Simulation summary

Crystal & Symmetry & Case & Theory & Result & measured \\
\hline
orthorhombic Ga$_2$Se$_3$ & - & - & LDA & volume per atom 23.6 Å³/atom & Ga2Se3 (Cc): volume = 24.56 Å³/atom (diffraction) \\
ordered SrSe$_{0.25}$Te$_{0.5}$S$_{0.25}$ & Cmmm & - & HSE06 & volumetric mass density 4.435 g/cm3; average nearest-neighbor distance 3.202 Å; a-axis lattice constant 9.122 Å; b lattice parameter 12.90 Å; lattice constant c 4.560 Å; mean bond length at the Te site for 6-fold coordination 3.225 Å & - \\
Al$_3$AsInNP$_2$ & Pm & - & r2SCAN & Γ-point frequency of the computational cell's topmost phonon branch 596.3 1/cm; ΔH$_{mix}$ relative to Al$_4$NP$_2$As (Pm) and In$_4$NP$_2$As (Pm) 29.21 meV per atom & - \\
HfMo$_2$Nb & Pm & constrained to the TiNbMo$_2$ lattice & r2SCAN & resistivity ρ at 300 K 13.4 uOhm cm & - \\